Benchmark for Na2Cd(SO4)2·4H2O (P21/c)

Volume
- calculated, r²SCAN: 10.33 Å³/atom
- expt.: 10.44 Å³/atom (298 K, diffraction)